PBE0 gives zinc-blende silver iodide a lattice constant a of 6.620 Å. When it is measured, a = 6.495 Å (miersite, sphalerite type, 298 K, X-ray diffraction). PBE+D3 predicts that potassium magnesium carbonate in R-3m has an isotropic shear modulus of 26.9 GPa, an isotropic Young's modulus of 70.2 GPa, an isotropic Poisson's ratio of 0.303, an elastic constant C11 of 166 GPa, an elastic constant C12 of 53.2 GPa and an elastic constant C13 of 27.7 GPa. r2SCANh gives B2 TiCo in Pm-3m a lattice constant a of 3.004 Å. Experiment gives it a = 2.986 Å (powder, X-ray diffraction). PBE+D3 predicts that molybdenum has a volume of 15 Å³ per atom. In the lab, Mo (Im-3m) shows a volume of 15.59 Å³/atom (diffraction).